DFT results

1. Al₃NiRhPt (P4mm, No. 99): DFT (PBEsol) density of states within about 0.4 eV of the Fermi energy 0.399 states/eV per atom, ΔE relative to the I4/mmm configuration 7.136 meV per atom
2. Mn₆ZrGe₆ (P6/mmm, No. 191), all spins aligned parallel: rVV10 density of states within about 0.4 eV of the Fermi energy 0.550 states/eV per atom, largest atomic spin magnetic moment 2.104 μ_B; vs measured: Mn6ZrGe6 (P6/mmm): ordered moment = 2.15 μB (for Mn, 2 K, neutron powder diffraction)
3. Ta₅ZrB₆ (C2/m, No. 12), -1% isotropic strain within the (001) plane: SG4 density of states within about 0.4 eV of the Fermi energy 0.207 states/eV per atom, E_strained − E_unstrained 3.883 meV per atom, average of the two in-plane principal stresses (tension taken as positive) -5.065 GPa
4. Mo2As2P (Imm2), Imm2 order with 10% unlike pairs: HISS density of states within about 0.4 eV of the Fermi energy 0.197 states/eV per atom
5. MoTaTi₂C₃ (P1̄, No. 2), -1% isotropic strain within the (010) plane: r2SCAN meta-GGA density of states within about 0.4 eV of the Fermi energy 0.411 states/eV per atom, E_strained − E_unstrained 3.337 meV per atom, average of the two in-plane principal stresses (tension taken as positive) -4.677 GPa
6. ZnFe2O4 (Imma): DFT (PBEsol) density of states within about 0.4 eV of the Fermi energy 0.223 states/eV per atom, degree of spin polarisation around EF 11.04 %, polycrystalline shear modulus in the Voigt-Reuss-Hill approximation 59.61 GPa, Hill-averaged Young's modulus 160.7 GPa, largest atomic spin magnetic moment 3.481 μ_B, ν (Hill average) 0.348; vs measured: ZnFe2O4 (Fd-3m): shear modulus = 62.5 GPa (single crystal, Hill average of ultrasonic elastic constants of Watanabe et al.), ordered moment = 4 μB (for Fe, 4.2 K)
7. In3Al2GaN5Sb (Cm): SCAN+rVV10 (remark: doubtful) density of states within about 0.4 eV of the Fermi energy 0.195 states/eV per atom
8. MoWC (Pca2₁, No. 29), uniaxial [001] strain of -0.8%: DFT (PBEsol) density of states within about 0.4 eV of the Fermi energy 0.522 states/eV per atom, E_strained − E_unstrained 1.114 meV per atom, stress along the uniaxial loading direction (positive for tension) -3.287 GPa
9. UAs₂ (uranium diarsenide) (Pnma, No. 62), +1.2% isotropic strain within the (100) plane: r2SCAN meta-GGA density of states within about 0.4 eV of the Fermi energy 0.721 states/eV per atom, degree of spin polarisation around EF 83.37 %, largest atomic spin magnetic moment 2.040 μ_B; vs measured: unstrained UAs2 (P4/nmm): ordered moment = 1.61 μB (for U, neutron diffraction)
10. Zr₂Al₄C₅ (R3̄m, No. 166), biaxially strained by +1.5% in the (101̄0) plane, cell otherwise fixed: vdW-DF2 density of states within about 0.4 eV of the Fermi energy 0.164 states/eV per atom
11. Pd₁₂TiSc₃ (P3̄m1, No. 164): HSE03 density of states within about 0.4 eV of the Fermi energy 0.452 states/eV per atom
12. Pt₂VS₂Se₄ (P3m1, No. 156), spin-unpolarized: DFT-LDA density of states within about 0.4 eV of the Fermi energy 0.445 states/eV per atom
13. TaNbAl6 (Cmmm): OFR2 density of states within about 0.4 eV of the Fermi energy 0.166 states/eV per atom
14. GeSi₁₂C (R3m, No. 160), biaxially strained by +1.5% in the (0001) plane, cell otherwise fixed: r2SCAN meta-GGA density of states within about 0.4 eV of the Fermi energy 0.043 states/eV per atom, E_strained − E_unstrained 6.286 meV per atom, average of the two in-plane principal stresses (tension taken as positive) 3.460 GPa
15. GaSb (gallium antimonide) (Pa3̄, No. 205), -0.8% isotropic strain within the (111) plane: r2SCAN meta-GGA density of states within about 0.4 eV of the Fermi energy 0.137 states/eV per atom, E_strained − E_unstrained 1.343 meV per atom, average of the two in-plane principal stresses (tension taken as positive) -0.937 GPa
16. L10 FeNi: DFT-LDA (remark: not the ground state) density of states within about 0.4 eV of the Fermi energy 1.407 states/eV per atom, largest atomic spin magnetic moment 2.100 μ_B; vs measured: FeNi (alloy, Fm-3m): ordered moment = 2.6 μB (for Fe, neutron diffuse scattering)
17. CuCoCa₂N₂ (Pmmm, No. 47): DFT-LDA density of states within about 0.4 eV of the Fermi energy 0.556 states/eV per atom, largest atomic spin magnetic moment 0.723 μ_B
18. Cu₂Rh₆Ca₃Ba (R3m, No. 160), uniaxial [0001] strain of -1.2%: r²SCAN+SOC density of states within about 0.4 eV of the Fermi energy 0.857 states/eV per atom
19. Ni₄Te₃SO₄ (I4mm, No. 107), spins antiparallel between neighbouring (110) planes: r2SCAN meta-GGA density of states within about 0.4 eV of the Fermi energy 0.455 states/eV per atom, degree of spin polarisation around EF 3.02 %, largest atomic spin magnetic moment 1.350 μ_B
20. Hg₄Cd₃S₃Se₄ (R3m, No. 160): DFT (PBEsol) (remark: doubtful) density of states within about 0.4 eV of the Fermi energy 0.344 states/eV per atom
21. In₃AuPd₁₂ (P4/mmm, No. 123): DFT (PBEsol) density of states within about 0.4 eV of the Fermi energy 0.778 states/eV per atom
22. Sc4SbS2 (Cmcm), -1.5% biaxial strain in the (001) plane: DFT (PBEsol) density of states within about 0.4 eV of the Fermi energy 0.577 states/eV per atom, E_strained − E_unstrained 3.911 meV per atom, average of the two in-plane principal stresses (tension taken as positive) -2.176 GPa
23. CrWSi₄C₆ (P3m1, No. 156): r²SCAN+SOC density of states within about 0.4 eV of the Fermi energy 0.191 states/eV per atom, largest atomic spin magnetic moment 2.190 μ_B, maximum absolute site-resolved orbital moment m_orb 0.014 μ_B
24. W4Se6TeS (P1): rev-vdW-DF2 density of states within about 0.4 eV of the Fermi energy 0.254 states/eV per atom
25. BaCaIr2O8 (C2): BLYP density of states within about 0.4 eV of the Fermi energy 0.599 states/eV per atom, degree of spin polarisation around EF 39.23 %, largest atomic spin magnetic moment 0.444 μ_B
26. Ni2Au3CuSn6 (P-31m), +1% biaxial strain in the (0001) plane: r2SCAN meta-GGA (remark: doubtful: the average over energy may be far from the value at the Fermi level itself, and can even change the other way) density of states within about 0.4 eV of the Fermi energy 0.400 states/eV per atom
27. Cu₇Pt₅ (Cmmm, No. 65): BEEF-vdW density of states within about 0.4 eV of the Fermi energy 0.610 states/eV per atom
28. GeSe2 (Pbcn): DFT (PBEsol) density of states within about 0.4 eV of the Fermi energy 0.173 states/eV per atom
29. NbMoSe4 (P-3m1): rev-vdW-DF2 density of states within about 0.4 eV of the Fermi energy 0.411 states/eV per atom
30. Al₃Zr₅ (I4/mcm, No. 140), -2.25% strain along [001], no Poisson relaxation: DFT (PBEsol) (remark: doubtful: the average over energy may be far from the value at the Fermi level itself, and can even change the other way) density of states within about 0.4 eV of the Fermi energy 1.087 states/eV per atom
31. Nb2WMoCo8 (P3m1): r2SCAN meta-GGA (remark: doubtful: a missing or small moment may come from starting with too little spin, or none) density of states within about 0.4 eV of the Fermi energy 1.446 states/eV per atom, polycrystalline shear modulus in the Voigt-Reuss-Hill approximation 122.5 GPa, Hill-averaged Young's modulus 320.0 GPa, C11 479.8 GPa, C12 187.4 GPa, C13 170.1 GPa
32. Al₄Mn₄WCr₃Mo₄ (P4̄3m, No. 215): AM05 density of states within about 0.4 eV of the Fermi energy 0.852 states/eV per atom, degree of spin polarisation around EF -39.02 %, largest atomic spin magnetic moment 1.281 μ_B